Crystal	Space group	System	experimental value	Theory	Remark	Result
scheelite-type calcium molybdate	-	+2% biaxial strain in the (001) plane, other dimensions held	unstrained CaMoO4 (I41/a): band gap = 4.76 eV (single crystal, optical absorption edge)	HSE06@PBE	-	computed electronic band gap 5.2 eV
NiNbO3	R-3c	-	-	LDA	-	average DOS within approximately ±0.2 eV of the Fermi level 0.894 states/eV per atom; spin polarization P close to the Fermi level -97.52 %; maximum spin magnetic moment on a single atom 0.960 Bohr magnetons
NbPtS2Te2	P2/m	-	-	vdW-DF-cx	-	formation enthalpy -0.6 eV/atom
MgHg3Se3Te	Amm2	-	-	HSE06	-	average electron effective mass 0.05 m_0
monoclinic BeCu4Ge2Se6Te2Zn	Pm, #6	+1.6% biaxial strain in the (001) plane, other dimensions held	-	HSE06	-	computed electronic band gap 0.4 eV
MgCdBeSnS4	I-4	-	-	HSE06	-	average electron effective mass 0.48 m_0
SnS (tin monosulfide)	-	sheet	-	r2SCAN	doubtful: it relaxed to a cell whose proportions differ from the given one's by over 8%	IP 5.0 eV
orthorhombic S3SbSc4	Pmm2, #25	-	-	r2SCAN+D3(BJ)-ATM	-	V/N 20 Å³ per atom
rhombohedral B4Ga3N4P3	R3m, #160	at 1.5 GPa	-	r2SCAN+rVV10	-	lattice constant a 2.966 Å; c 61.20 Å; mass per unit volume 4.287 g/cm^3; ⟨dNN⟩ 1.807 Å; shortest P–neighbor distance in the first coordination shell 1.858 Å; distance from P to its farthest first-shell neighbor 1.959 Å
monoclinic PdPtS6Sn2	Cm, #8	-	-	rev-vdW-DF2	-	V/N 23 Å³ per atom
LaSF	P4/nmm	-	optical gap = 2.8 eV (at an unstated temperature)	LDA (VWN)	-	computed electronic band gap 1.3 eV
hexagonal Ag3Ca3P2Sb	P-6, #174	-	-	PBEsol	-	lowest optical phonon frequency at Γ (imaginary shown as negative) 66.24 cm-1
rhombohedral Ga2LaNiPt4	R-3m, #166	-	-	PET-OMat-S (machine-learned potential)	-	VRH shear modulus G 34.46 GPa; aggregate Young's modulus Y (VRH) 95.04 GPa; elastic stiffness coefficient c11 208.0 GPa; elastic stiffness coefficient c12 136.0 GPa; elastic stiffness coefficient c13 91.07 GPa; elastic stiffness coefficient c33 155.8 GPa
BaTeWO6	P3	-	-	PBEsol	-	V/N 16 Å³ per atom
orthorhombic N8Ti5Zr	Cmmm, #65	-	-	r2SCAN	-	average DOS within approximately ±0.4 eV of the Fermi level 0.300 states/eV per atom
tetragonal Ge2Ni2PdW	P4mm, #99	-	-	MACE-MPA-0 (machine-learned potential)	-	elastic stiffness coefficient c11 184.6 GPa; elastic stiffness coefficient c12 188.6 GPa; elastic stiffness coefficient c13 157.1 GPa; elastic stiffness coefficient c33 266.2 GPa; elastic stiffness coefficient c44 47.85 GPa
monoclinic Pd8Sn3	C2/m, #12	-	-	PBEsol	-	ΘD (elastic) 254.5 K
rhombohedral BiCa2O6Sb	R-3, #148	-	-	HLE17	-	computed minimum direct band gap 3.256 eV
tetragonal Ag2InRh3	P4/mmm, #123	-	-	PBEsol	without LO-TO splitting	highest optical phonon frequency at Γ 211 cm-1
tetragonal H4NiSr2	I4/mmm, #139	-	-	SevenNet-l3i5+D3(BJ) (machine-learned potential)	-	B0 33 GPa
monoclinic Ba2BiO6Zr	P2_1/c, #14	-	-	TASK	-	computed electronic band gap 0.0 eV
trigonal C4Si2TiW	P3m1, #156	P3m1 order with 10% unlike pairs	-	r2SCAN	-	formation enthalpy -0.1 eV/atom
InGaN2	P-3m1	-	-	RPA@r2SCAN	doubtful: it includes the strain energy of another functional's geometry	formation enthalpy 0.0 eV/atom
Ba5N2SeS	Cm	-	-	r2SCAN	-	computed minimum direct band gap 1.135 eV